Computed values

Calculations on a nanosheet of SnGePI in No. 31 (2 layers) with HSE06@PBE (remark: doubtful: the k-points may have missed a band edge, or a crossing of bands) yield a calculated direct band gap of 1.468 eV.

Calculations on a film, in (111) orientation, of intermetallic Au₃Cu (about 9 Å thick, with Mg for the outermost Au) with optB86b-vdW (remark: doubtful) yield a density of electronic states g(E) within roughly 0.2 eV on either side of the Fermi level of 0.393 states/eV per atom.

Calculations on the manganese cobalt phosphide MnCoP in No. 189 with GGA-PBE yield a cell volume per atom of 11.3 Å³/atom. In the lab, MnCoP (Pnma) shows a volume of 11.64 Å³/atom (diffraction).

Calculations on B1 indium mononitride with GGA-PBE yield a cell volume per atom of 13.3 Å³/atom. As measured, InN (P63mc) has a volume of 15.39 Å³/atom (diffraction).

Calculations on the (11-20) surface of YSi2 in P6/mmm (10.2 Å film) with r²SCAN (remark: doubtful: it includes the strain energy of another functional's geometry) yield a surface energy σ of 0.61 J m⁻².

Calculations on Sb3Al2GaP2As4 in Cm with MACE-MPA-0 (machine-learned potential) yield a polycrystalline shear wave velocity of 2.090 km/s and a Debye temperature Θ_D from the average sound velocity of 239.7 K.

With PBE+D3(BJ), we obtain for BiSbSeTe2 in C2/m an average layer-to-layer distance of 9.805 Å.

With GGA-PBEsol, we obtain for a Tl_Cd center in cadmium pyrotantalate in No. 227 (1 in 8) (remark: doubtful: the moment doesn't fit the electron count, so bands are partly filled on this k-mesh) a net magnetic moment of the simulation cell (spin only) of 0.887 μB and a largest atomic spin magnetic moment of 0.241 μB.

Calculations on the (0 0 1) facet of rock-salt hafnium(III) nitride (18.2 Å film) with GGA-PBEsol (remark: doubtful: it includes the strain energy of another functional's geometry) yield a surface energy σ of 1.71 J m⁻².

With PBE+D4, we obtain for the (112̄0) facet of InGa₂AsSb₂ in No. 156 (4.3 Å film) (remark: doubtful: it includes the strain energy of another functional's geometry) a surface energy σ of 0.57 J m⁻².

With GGA-PBE, we obtain for the (1 0 0) facet of ordered Ge₀.₅Si₀.₅O₂ in No. 113 (8.7 Å film) a surface energy σ of 0.84 J m⁻².

Calculations on AlGe2TaO8 in I-4m2 with LDA yield a maximum zone-centre vibrational frequency of the computational cell of 1018 1/cm.